Calculated properties

According to SCAN, Ca2CuO3 (dicalcium cuprate) (space group Immm, #71) (+1.2% shear deformation between [001] and [100]) has a density of states within about 0.2 eV of the Fermi energy of 0.115 states/eV per atom. According to DFT (r2SCAN), V6PtPd (space group P4/mmm) (+1% biaxial strain in the (001) plane) has a density of states within about 0.2 eV of the Fermi energy of 1.256 states/eV per atom. Measurements on unstrained SrAl4 (BaAl4 type (D1_3), I4/mmm) find a = 4.46 Å (X-ray diffraction). Measurements on unstrained SrAl4 (I4/mmm) find a density of 2.948 g/cm³ (X-ray density). At the DFT-PBEsol level, intermetallic SrAl4 (space group I4/mmm, #139) (ε_biax = +3% in the (110) plane) shows a lattice parameter a of 4.442 Å, a c lattice constant of 11.53 Å, a ρ of 2.857 g/cm3, a ⟨dNN⟩ of 2.821 Å, a shortest Al nearest-neighbour distance of 2.673 Å and a longest Al bond length in the first coordination shell of 2.706 Å. According to r2SCAN0, ordered Zr0.75Ti0.25S2 (space group Pmm2, #25) has a theoretical energy gap of 2.67 eV. According to DFT (r2SCAN), ordered Mg0.5Zn0.5Se (space group Cm, #8) (ε_biax = -1.6% in the (100) plane) has a volume of 24.0 Å³ per atom. According to DFT-PBE, Mg2Mn6Pt4Si (space group Fd-3m) has a magnetic moment of 0.00 Bohr magnetons per atom. According to DFT-PBE, GeSi5C6 (space group P31m, #157) ((10-10) in-plane biaxial strain of +1%, no out-of-plane cell relaxation) has an electron band mass of 0.37 m_e. At the WC level, Hf3SnO8 (space group P2/m) (at 3 GPa) shows an electron band mass of 0.58 m_e. According to DFT (r2SCAN), Li5Cr2Ni5O12 (space group C2) has a maximum local spin moment of 2.520 μB. According to DFT-PBEsol, ordered CuInS1.5Se0.5 (space group C2, #5) has a ΔEf of -0.48 eV atom⁻¹. In the lab, unstrained ZrTiO4 (alloy, Pbcn) shows a band gap of 3.65 eV (diffuse reflectance at room temperature). At the LAK level, ZrTiO4 (space group Cmmm) (-1.6% biaxial strain in the (100) plane) shows a theoretical direct gap Eg,dir of 2.935 eV. According to DFT-PBEsol, intermetallic CoPtPdRu (space group Pmmm, #47) (remark: doubtful: it includes the strain energy of another functional's geometry) has a ΔEf of 0.18 eV atom⁻¹.